DFT results

rSCAN predicts that Mg2Sc2Ni (I4/mmm) has a mean density of states in a window of roughly ±0.2 eV centred on EF of 0.505 states/eV per atom.
DFT-PBEsol predicts that BaSrLaRuO6 (R3) (uniaxial [11-20] strain of +1.5%) (remark: not the ground state) has a maximum local spin moment of 1.670 μB, an elastic strain energy of 1.174 meV atom⁻¹ and a σ (uniaxial, tension positive) of 1.716 GPa.
DFT-r2SCAN gives β-NbNO a maximum zone-centre vibrational frequency of the computational cell of 808.9 cm-1.
SCAN predicts that Li2Al2TeSe3 (C2) has a ΔH_mix relative to LiAlSe2 (I-42d) and LiAlTe2 (I-42d) of 10.93 meV atom⁻¹.
DFT (LDA) predicts that ZrPtSi2 (R-3m) (remark: without LO-TO splitting) has a top zone-centre optical mode of 353 cm-1.
DFT-HSE06 gives Sc2TiN3 (Immm) a calculated band gap Eg of 0.00 eV.
vdW-DF3-opt2 predicts that Mg2RhAl3 (R-3m) has an average volume per atom of 16.7 Å^3/atom.
AM05 predicts that Ta4Nb3 (P6/mmm) (-2.4% biaxial strain parallel to (0001)) has a mean density of states in a window of roughly ±0.2 eV centred on EF of 0.833 states/eV per atom, an elastic strain energy of 23.79 meV atom⁻¹ and a mean in-plane normal stress in the tension-positive convention of -9.662 GPa.
DFT-HSE06 gives Hf2TaV3N6 (R32) (same cell size and shape as Hf2TaNb3N6) a calculated band gap Eg of 0.00 eV.
DFT-PBEsol gives CsRbKSb (F-43m) a bulk modulus B0 of 14 GPa.
DFT-r2SCAN predicts that Cu2ZnY2Se5 (Cm) (same cell size and shape as Cu2ZnIn2Se5) (remark: without LO-TO splitting) has a top zone-centre optical mode of 261 cm-1.
DFT-HSE06 gives InAl2BP4 (R3m) (pressure: 16 GPa) a calculated band gap Eg of 0.25 eV.
DFT-HSE06 predicts that CaCN2 (calcium cyanamide) (P63/mmc) has a calculated band gap Eg of 4.81 eV.
DFT-PBEsol gives HfRuTe (F-43m) an E_form of -0.62 eV atom⁻¹.
DFT-HSE06 predicts that In2GaAl3Sb6 (P31m) has a calculated smallest direct gap of 1.083 eV.
HSE06@PBE gives CaZn2P2 (P-3m1) (-1.5% biaxial strain parallel to (0001)) a calculated band gap Eg of 1.61 eV.
PBEsol+D3 gives GaB2N2P (I-4m2) (+1.2% biaxial strain parallel to (001)) an elastic strain energy of 3.067 meV atom⁻¹ and a mean in-plane normal stress in the tension-positive convention of 4.617 GPa.
DFT-PBEsol gives LaZrCo2 (P4/mmm) a mean density of states in a window of roughly ±0.2 eV centred on EF of 0.943 states/eV per atom, a GH of 17.95 GPa, an E_VRH of 51.15 GPa, a C11 of 167.6 GPa, a C12 of 82.26 GPa and a C13 of 82.67 GPa.
SCAN+rVV10 predicts that Ca2RhPt3 (R-3m) has a mean density of states in a window of roughly ±0.2 eV centred on EF of 0.389 states/eV per atom.
SG4 gives CdLa3O (Pm-3m) a speed of sound (longitudinal, polycrystalline) of 4.059 km s⁻¹, a vt (polycrystal) of 2.299 km s⁻¹ and a Debye temperature from elastic constants of 259.9 K.
DFT-r2SCAN predicts that KZn4P3 (R-3m) has a lattice parameter a of 4.015 angstrom, a cell parameter along the c axis of 34.24 angstrom, a crystal density of 4.101 g cm⁻³ and an avg. NN distance rNN of 2.492 angstrom. Experimentally, it has a = 4.045, c = 34.184 Å (200 K, diffraction).
DFT-PBEsol gives Sc4BiTe4 (C2/m) a min. optical phonon freq. at Γ (imag. as negative) of 56.95 cm-1.
vdW-DF3-opt1 gives SrSc2S2Se2 (Cccm) an average volume per atom of 26.4 Å^3/atom.
r2SCAN+D3(BJ) gives LiCa2PO (P4/mmm) an average volume per atom of 16.9 Å^3/atom.
SOGGA predicts that VCo3Zn2 (P4/mmm) has an E_form of -0.13 eV atom⁻¹.
DFT-PBEsol gives BaAu3 (R-3m) an E_form of -0.50 eV atom⁻¹.
MACE-MPA-0 (machine-learned potential) gives LaMgAuAg (R3m) a C44 of 28.45 GPa, a Poisson's ratio (Voigt–Reuss–Hill average) of 0.327, a speed of sound (longitudinal, polycrystalline) of 3.365 km s⁻¹, a vt (polycrystal) of 1.706 km s⁻¹ and a Debye temperature from elastic constants of 197.0 K.
DFT-PBEsol gives RbCs2NbO4 (I-42m) a C13 of 25.48 GPa, a C33 of 46.02 GPa, a C44 of 6.03 GPa, a Poisson's ratio (Voigt–Reuss–Hill average) of 0.390, a speed of sound (longitudinal, polycrystalline) of 3.058 km s⁻¹ and a vt (polycrystal) of 1.298 km s⁻¹.
DFT-HSE06 gives KCdP (P-6m2) a calculated band gap Eg of 0.88 eV.
DFT-PBEsol predicts that Zn3Ga2Se6 (R3) (+1% uniaxial strain along [0001]) (remark: doubtful) has a static dielectric constant κ of 10.7.
MACE-MPA-0 (machine-learned potential) gives ScY2P (R-3m) an E_form of -0.64 eV atom⁻¹.
r2SCAN+D3(BJ) gives K4SeS3 (P3m1) a static dielectric constant κ of 6.1.